First-principles data

Compound & Space group & Case & Theory & Remark & Result & measured \\
\hline
Li2MgSnSe4 & I-4 & - & MACE-MPA-0 (machine-learned potential) & without LO-TO splitting & ω$_{max}$(Γ) 327 cm^-1 & - \\
KZn4As3 & P4/mmm & - & PET-OMat-S (machine-learned potential) & - & isotropic shear modulus μ (Hill approximation) 12.60 GPa; Hill-averaged Young's modulus 32.85 GPa; elastic modulus C$_{11}$ 70.71 GPa; elastic modulus C$_{12}$ 9.48 GPa; elastic modulus C$_{13}$ 15.13 GPa; elastic modulus C$_{33}$ 38.09 GPa & - \\
RbHg$_2$AlTe$_4$ & I222 & - & vdW-DF-cx & - & m$_e$* 0.22 m_e & - \\
C26H8Cl2F14N2O4 & P-1 & - & SevenNet-l3i5+D3(BJ) (machine-learned potential) & without LO-TO splitting & ω$_{max}$(Γ) 3134 cm^-1 & - \\
C$_2$H$_8$FN$_4$O$_4$P & Cc & - & rVV10 & doubtful & hole effective mass m$_h$* harmonically averaged over directions 9.148 m_e & - \\
monoclinic benzene (C$_6$H$_6$) & - & +3% biaxial strain in the (001) plane, other dimensions held & PBEsol+D3(BJ) & - & calculated band gap E$_g$ 4.4 eV & - \\
Ba2LaIrO6 & C2/m & +1% biaxial strain in the (001) plane & GGA-PBEsol & - & net magnetic moment μ 0.2 μB per atom & - \\
GeSi$_3$O$_8$ & Cmmm & - & DD-PBE0 & - & calculated band gap E$_g$ 7.0 eV & - \\
Pb4Fe3O8I & P4/mmm & at 3 GPa & BEEF-vdW & - & average volume per atom 15 Å3/atom & - \\
V2OH2F2 & C2/c & +3.6% shear strain between [010] and [001] & optB88-vdW & - & largest local magnetic moment (spin contribution) 1.878 μ_B & - \\
BaNiO2 & Cmcm & +1.6% biaxial strain in the (100) plane & HSE06 & - & average volume per atom 16 Å3/atom & unstrained BaNiO2 (Cmcm): volume = 15.66 Å³/atom (diffraction) \\
Zr2Te & Cmcm & - & GGA-PBEsol & - & average volume per atom 22 Å3/atom & - \\